Compound	Space group	System	measured	Theory	Remark	Result
HfNiSi2	No. 31	-	-	PBEsol	-	atomic volume 14 Å³/atom
B2Se3	No. 152	-	-	PBEsol	-	formation energy per atom 0.1 eV/atom
Cr4BC	No. 97	-	-	HSE06	-	computed band gap 0.0 eV
CuCd2GaS4	No. 121	-	-	HSE06	-	computed lowest direct band-gap energy E_dir 1.929 eV; direction-averaged hole mass mh (harmonic mean) 0.775 m_0
wolframite-type GaTaO4	-	+3% biaxial strain parallel to (001)	-	HSE06	-	electron effective mass 0.86 m_0
HfMo5	No. 65	-	-	WC	-	density of states within about 0.2 eV of the Fermi energy 0.475 states/eV per atom
Y2Ni3MnGe4	No. 115	-2.4% biaxial strain parallel to (001)	-	LDA	doubtful	spin polarization P close to the Fermi level 3.68 %
BaMgAg2Au3	No. 5	-	-	r²SCAN	-	density of states within about 0.2 eV of the Fermi energy 0.310 states/eV per atom; isotropic shear modulus μ (Hill approximation) 24.09 GPa; Young's modulus E in the Hill approximation 65.20 GPa; VRH Poisson's ratio 0.353; polycrystalline longitudinal sound velocity 3.144 km s⁻¹; transverse sound velocity vt of the polycrystalline aggregate 1.498 km s⁻¹
NbNi3	P21/m	-	NbNi3 (Pmmn): volume = 12.44 Å³/atom (diffraction)	MACE-MPA-0 (machine-learned potential)	-	atomic volume 13 Å³/atom
Mg2P2O7	No. 14	-	-	HSE06	-	computed band gap 7.5 eV
ordered AlAs0.75Sb0.25	No. 24	-	-	LDA	-	computed band gap 1.2 eV
C10H8N2O2S	No. 2	-	-	optB88-vdW	doubtful: it includes the strain energy of another functional's geometry	formation energy per atom -0.1 eV/atom
PbMnZnF6	No. 149	-	-	PBEsol+DMFT	-	maximum PM-phase persistent d-shell moment 4.913 μB; largest unscreened (instantaneous) d-shell local moment 4.921 μB
Re2Ag	No. 69	-	-	r²SCAN	-	density of states within about 0.2 eV of the Fermi energy 0.586 states/eV per atom; average Fermi velocity 6.921 10⁵ m/s
Sr4CaZn	No. 123	-	-	r2SCAN+D3(BJ)	-	density of states within about 0.2 eV of the Fermi energy 1.137 states/eV per atom
beta-Nb2C	-	-	-	PBEsol	-	atomic volume 14 Å³/atom